[Tersoff (force field)] Ge₅Si₉ in C2: average volume per atom = 20.9 A^3/atom
[optB86b-vdW] beta-GaS, (0001) biaxial strain, ε∥ = +2%, ε⊥ = 0: calculated bandgap = 1.13 eV [experiment: unstrained GaS (beta polytype, hexagonal, P63/mmc): band gap = 2.59 eV (77 K)]
[GGA-PBE] Hf₂ZrC₃ in Cmcm, -0.8% biaxial strain parallel to (001): largest C–ligand distance in the first coordination shell = 2.344 Å, out-of-plane strain normal to (001) = 0.324 %
[PBE+D3(BJ)] WMoSe4 in P-6m2, +1.6% biaxial strain in the (0001) plane, other dimensions held: calculated bandgap = 0.78 eV [experiment: Mo0.5W0.5Se2 (monolayer, P63/mmc): optical gap = 1.57 eV (monolayer, 300 K, photoluminescence)]
[GGA-PBEsol] MoP in P63/mmc: density of states within about 0.2 eV of the Fermi energy = 0.827 states/eV per atom, average Fermi velocity = 4.848 10⁵ m/s
[PBE+D3(BJ)] AuGaI₄ in C2/m, at p = 3 GPa: a = 13.21 Å, lattice constant b = 3.978 Å, lattice constant c = 7.157 Å, ρ = 7.163 g/cm³, average nearest-neighbour interatomic distance = 2.649 Å, mean bond length between the Ga site and its 6 nearest neighbours = 2.804 Å
[rev-vdW-DF2] ScCl2 in Fm-3m: density of states within about 0.2 eV of the Fermi energy = 1.872 states/eV per atom, average Fermi velocity = 1.176 10⁵ m/s
[LDA+SOC] ScGe₂SbTe₅ in P3m1 (remark: doubtful: it includes the strain energy of another functional's geometry): heat of formation = -0.34 eV/atom
[GGA-PBE] Cd₇S₆Se in R3m, -1.5% biaxial strain parallel to (0001): calculated bandgap = 0.63 eV
[PET-OMAD-S (machine-learned potential)] ZrSn₃S₆Te₂ in Cm (remark: without LO-TO splitting): highest-frequency Γ mode without LO–TO splitting = 328 cm⁻¹
[DFT-LDA] GaSb in Pmmn (remark: doubtful: the cells may differ in a second way, such as a distortion that only some of them made, so their differences needn't come from the stated change): average volume per atom = 22.7 A^3/atom
[r²SCAN] MoTe₂, sheet: average two-dimensional elastic modulus E2D = 81.91 N/m